Calculated properties

With DFT-r2SCAN, we obtain for YGa₃O₆ (space group P4₂/nmc, tetragonal) a mean atomic volume of 10.3 Å³/atom. With DFT-r2SCAN, we obtain for FePd₆Au (space group Fm3̄m, cubic) an elastic shear modulus of 56 GPa and an E of 153 GPa. With r2SCAN+U, we obtain for BeMn₂F₆ (space group C2/c, monoclinic) a magnetization M of 0.00 μB/atom. Calculations on K₂Ba₃Ta₂Re₂O₁₃ (space group Cmcm, orthorhombic) with DFT-r2SCAN yield a bulk modulus B_0 of 161 GPa. With r2SCAN+U+rVV10, we obtain for delafossite CuScO₂ (space group R3̄m, rhombohedral) a bulk modulus B_0 of 151 GPa. With DFT-r2SCAN, we obtain for Sc₃ZrN (space group P4/nmm, tetragonal) (remark: the magnetic order is undecided) a magnetization M of 0.08 μB/atom. Calculations on BaLa₂MnO₆ (space group Immm, orthorhombic) with r2SCAN+U yield a largest local moment of 2.59 μ_B, a saturation magnetization of 0.00 T and an energy by which FM order is favored over the best competing order of -29 meV per magnetic atom. Calculations on CrGa (space group R3̄m, rhombohedral) (double counting: fixed, bands: r2scan, kelvin: 600) with r2SCAN+DMFT at 600 K with a fixed double counting yield a minimum of the magnetic-ion character at the VBM and at the CBM (DMFT, 0 if gapless or if the gap is set by a wide band) of 0.00 %. Calculations on NiPd₂O₃ (space group Ama2, orthorhombic) with r2SCAN+U yield a magnetization M of 0.00 μB/atom. With DFT-r2SCAN, we obtain for a (201)-oriented MnIrSi surface (space group Pnma, orthorhombic) an electron work function of 4.53 eV. Experimentally, CuO (Cc) has a volume of 10.19 Å³/atom (diffraction). With DFT-HSE06, we obtain for CuO (space group C2/c, monoclinic) a mean atomic volume of 10.1 Å³/atom. With DFT-r2SCAN, we obtain for CoSi (space group Pnma, orthorhombic) a computed minimum direct energy gap of 0.21 eV.